Crystal & Space group & System & Method & Remark & Result & measured \\
\hline
zinc-blende Si$_{0.5}$Ge$_{0.5}$ & - & - & PBEsol0 & - & theoretical band gap 1.7 eV & Si0.5Ge0.5 (alloy, amorphous): optical gap 1.45 eV (film, hydrogenated a-Si,Ge:H, about 50 at.% Ge, glow discharge, Tauc plot) \\
trigonal InGaAlP$_{3}$ & P3m1 & - & PET-OMAD-S (machine-learned potential) & - & mean atomic volume 22 Å³ per atom & - \\
TiTe$_{2}$ & - & isolated sheet & DFT (r2SCAN) & - & electronic density of states near the Fermi level (within about 0.2 eV) 0.373 states/eV per atom & - \\
tetragonal YTaO$_{4}$ & P$\bar{4}$m2 & - & DFT (PBE) & without LO-TO splitting & highest Γ-point phonon frequency 641 1/cm & YTaO4 (C2/c): highest zone-centre phonon 825 cm⁻¹ (powder, Raman at room temperature) \\